Crystal; Space group; System; expt.; Method; Remark; Result
SnCdO₂; P4mm, No. 99; 3 GPa; -; PBE+D3(BJ); doubtful: the gap is so narrow that the bands may be inverted; hole effective mass (harmonic mean over directions) 0.641 m_e
IrRhPt₆; P6̄m2, No. 187; under biaxial strain of -3.6% in the (0001) plane, other dimensions fixed; -; r2SCAN; -; "N(E) within ~0.2 eV of EF 1.411 states/eV per atom; E_strain 94.73 meV/atom; half-trace of the in-plane stress tensor (compression negative) -31.76 GPa"
Cs₄Au₆S₅; P31m, No. 157; -; volume 32.04 Å³/atom (diffraction); PBEsol; -; volume 32.4 Å³/atom
MnNi₃Al₂; P4/mmm, No. 123; uniaxial strain ∥ [100]: -2.25%, transverse dimensions constant; -; PET-OMat-S (machine-learned potential); -; "E_strain 3.359 meV/atom; uniaxial normal stress (compression negative) -4.130 GPa"
K₄Cl₃Br; R3̄m, No. 166; under biaxial strain of +3% in the (0001) plane, other dimensions fixed; -; HSE06; -; calculated band gap 5.77 eV
AlP; P6₃mc, No. 186; with the lattice vectors of AlAs; unstrained AlP (F-43m): Debye temperature 687 K (300 K); CHGNet 0.3.0 (machine-learned potential); -; "elastic stiffness constant C44 15.45 GPa; polycrystalline Poisson's ratio ν (Hill average) 0.177; longitudinal sound speed in the polycrystalline material 4.448 km s⁻¹; vt (polycrystal) 2.787 km s⁻¹; Debye temperature (elastic) 318.8 K"
SrPbCrNbO₆; F4̄3m, No. 216; under biaxial strain of -2.25% in the (001) plane, other dimensions fixed; -; PBE; -; "largest local magnetic moment (spin contribution) 2.207 μB; E_strain 17.50 meV/atom; half-trace of the in-plane stress tensor (compression negative) -10.31 GPa"
Heusler Co₂MnGa; Fm3̄m, No. 225; uniaxial strain ∥ [110]: +1.5%, transverse dimensions constant; unstrained Co2MnGa (L21, Fm-3m): ordered moment 3 μB (for Mn); PBE; -; "N(E) within ~0.2 eV of EF 0.610 states/eV per atom; average electron speed at the Fermi level 1.916 10⁵ m/s; spin polarization P close to the Fermi level 64.49 %; largest local magnetic moment (spin contribution) 2.771 μB; E_strain 2.714 meV/atom; uniaxial normal stress (compression negative) 4.925 GPa"
anatase HfO₂; I4₁/amd, No. 141; -; HfO2 (P21/c): volume 11.53 Å³/atom (diffraction); SCAN; -; volume 13.7 Å³/atom
magnesite (MgCO₃); -; under biaxial strain of +2% in the (0001) plane; -; optB88-vdW; -; "E_strain 6.534 meV/atom; half-trace of the in-plane stress tensor (compression negative) 5.294 GPa"
P; Cmce; +1% biaxial strain in the (010) plane; "P (orthorhombic black phosphorus, Cmce): a = 3.313, b = 4.374, c = 10.47 Å (on the paper's own axes); unstrained P (black, orthorhombic, Cmce): density 2.69 g/cm³ (295 K)"; PBE+D3(BJ); -; "cell parameter a 3.361 Å; lattice parameter b 10.18 Å; length of lattice vector c 4.201 Å; density ρ 2.863 g cm⁻³; average nearest-neighbor distance ⟨dNN⟩ 2.242 Å; minimum first-shell distance around P 2.242 Å"
K3CrF7; P4/mbm; -; -; SevenNet-l3i5 (machine-learned potential); without LO-TO splitting; highest Γ-point phonon frequency 562 1/cm
Ta3NbN4; C2; +3.38% shear strain between [010] and [100]; -; PBE0@PBE; -; calculated band gap 1.55 eV
NdY₂O₄Cl; P4/mmm, No. 123; -; -; PBE; -; E_f -3.21 eV atom⁻¹
β-MoGe₂; I4/mmm, No. 139; +3.6% [100]/[001] shear strain; -; PW91; -; "N(E) within ~0.2 eV of EF 0.230 states/eV per atom; average electron speed at the Fermi level 3.988 10⁵ m/s"
MgZnSe2; Cm; -1.2% uniaxial strain along [001]; -; PBEsol; -; electron band mass 0.14 m_e
VTaO4; Cmc21; at 10 GPa; -; WC; -; largest local magnetic moment (spin contribution) 1.820 μB
Si₂GeSn; R3m, No. 160; uniaxial strain ∥ [11̄00]: +2.4%, transverse dimensions constant; -; r2SCAN; -; "E_strain 5.687 meV/atom; uniaxial normal stress (compression negative) 3.144 GPa"
GeSi₂; P3̄m1, No. 164; under biaxial strain of +2% in the (0001) plane; -; LDA; -; calculated band gap 0.42 eV
HgZnS₂; P2, No. 3; uniaxial strain ∥ [001]: +2.4%, transverse dimensions constant; -; PBEsol; -; "E_strain 3.735 meV/atom; uniaxial normal stress (compression negative) 2.639 GPa"
LaGaAs₂; P3m1, No. 156; 4 GPa; -; PET-MAD-S 1.6 (machine-learned potential); -; volume 28.5 Å³/atom
wurtzite GaN; -; -; band gap 3.4 eV (hexagonal); WC; -; calculated band gap 1.61 eV
NiAs-type PtBi; -; -; volume 22.13 Å³/atom (diffraction); WC; -; volume 22.7 Å³/atom
Sc₂PCl; Fmmm, No. 69; -; -; PBEsol; -; volume 19.3 Å³/atom